First-principles data

Compound; Symmetry; measured; Method; Remark; Result
TiFeB₂O₆; Immm; -; r2SCAN+U; -; "crystallographic density Dx 3.71 g/cm^3; formation energy with respect to competing phases 145 meV per atom"
Ni₂YLaTe₅; C2; -; r2SCAN+rVV10; -; heat of formation -1.02 eV per atom
MnInO₅B; P2₁/c; -; r2SCAN+U; the magnetic order is undecided; "maximum magnetic moment on an individual atom 2.62 μB; saturation magnetic polarisation Js 0.44 T; ferromagnetic stabilization energy relative to the lowest competing magnetic order 0.0 meV per magnetic atom"
(100)-oriented Al₂CoMn₅Ta₄ surface; C2/m; -; r²SCAN; -; E_surf 2.66 J m-2
CaSiF₆; Fm3̄m; -; r2SCAN+rVV10; -; net magnetic moment μ 0.00 μB per atom
perovskite CrInO₃; -; -; r2SCAN+U; -; atomic volume 10.5 Å³ per atom
PtOs₆B₇; P6̄m2; -; r²SCAN; -; atomic volume 10.5 Å³ per atom
WHgI₆; P1̄; -; HSE06+D3; -; atomic volume 37.3 Å³ per atom
ScPdZnF₇; P2₁2₁2; -; r²SCAN; -; calculated smallest valence-to-conduction band separation at the same k-point 1.52 eV
ScLaSr₃N₄; P2₁/c; -; r²SCAN; -; atomic volume 19.7 Å³ per atom
KCaBi; P4/nmm; -; HSE; -; calculated bandgap energy 1.48 eV
Ca2SiO4; C2/c; Ca2SiO4 (P21/c): volume = 12.32 Å³/atom (diffraction); r²SCAN; -; atomic volume 12.8 Å³ per atom
CuPd₆Sr₂; R3̄m; -; r²SCAN; -; heat of formation -0.40 eV per atom
In₂Ag₅La; P4/mmm; -; r²SCAN; -; net magnetic moment μ 0.00 μB per atom
Mo₂ZrO₇; P2₁/c; -; r2SCAN+rVV10; -; "crystallographic density Dx 5.61 g/cm^3; formation energy with respect to competing phases 35 meV per atom; crystal binding energy relative to isolated atoms 6.39 eV per atom; Fermi-level density of states 0.20 per eV per atom"
CsPO₃; Pbcm; -; r2SCAN0; -; calculated bandgap energy 7.75 eV